Simulation summary

Y5Ru2 in C2/c by DFT-r2SCAN → E_f -0.32 eV per atom [measured: formation enthalpy -191 kJ/mol (give or take 0.032, by direct-synthesis calorimetry)]
Nb5Ge3B (0001) surface in P63/mcm by DFT-r2SCAN → E_surf 2.13 J/m²
Ca7ZnTi8Te8O48 in P312 by r²SCANh → calculated bandgap 4.00 eV
RhSn8Ge7F48 in Fmmm by r²SCAN0 → calculated bandgap 2.54 eV
LiSb2Te4 in R-3m by r²SCAN+rVV10 → ρ 6.05 g/cm³, decomposition energy ΔEd (compound minus competing phases) 27 meV atom⁻¹, crystal binding energy relative to isolated atoms 2.78 eV per atom, DOS(EF) 0.37 per eV per atom
SmCu4Ag (1 1 0) surface in F-43m, slab: large by DFT-r2SCAN → E_ads of H2O (r2SCAN) -0.90 eV, E_ads of NH3 (r2SCAN) -1.04 eV, r²SCAN relative adsorption energy ΔΔE_ads(H2O − NH3) 0.136 eV
LaSnO (1 0 2) surface in P4/nmm by DFT-r2SCAN → adsorption energy of intact NH3 (r²SCAN) -0.86 eV
CdV2O6 in Pnma by r²SCAN, harmonic → r2SCAN frequency of the lowest optical mode at Γ (negative values denote imaginary frequencies) 55 1/cm, frequency of the top phonon branch at Γ at the r2SCAN level, ignoring LO-TO splitting 1026 1/cm, lowest phonon frequency at cell-doubling wave vectors from r2SCAN (negative values denote imaginary modes) 34 1/cm, most negative vibrational frequency with the r2SCAN meta-GGA (0 if all frequencies are real) 0 1/cm, highest r2SCAN phonon frequency 1026 1/cm, average phonon frequency ⟨ω⟩ calculated with r2SCAN 386 1/cm
Fe13Co3 (2 1 0) surface in P4/mmm by DFT-r2SCAN → E_surf 2.70 J/m²
ScMgAl2 (1 1 1) surface in P4/mmm by r²SCAN+rVV10 → E_vac − EF 3.99 eV
Sr16Ge7RuO32 in P1 by r²SCANh → cell volume per atom 14.9 Å3/atom
zinc-blende PbTe by HSEsol → calculated direct gap Eg^dir 1.54 eV, ρ 5.95 g/cm³ [measured: PbTe (Fm-3m): density 8.16 g/cm³ (300 K); PbTe (rocksalt, Fm-3m): smallest direct gap 0.32 eV (300 K, direct)]
CdZn4S5 in I-4 by r²SCAN+rVV10 → cell volume per atom 20.4 Å3/atom
Tc5Si3 (1 0 0) surface in I4/mcm by DFT-r2SCAN → E_vac − EF 4.50 eV
Ca32Ti7RuN32 in P1 by r²SCANh → E_f -1.27 eV per atom
InGa2AlO6 in C2/c, hydrogen at an interstitial site by the study of a defect (r²SCAN, against HSE06's band edges) → defect formation energy for a midgap Fermi level, minimized over the allowed atomic chemical potentials -0.43 eV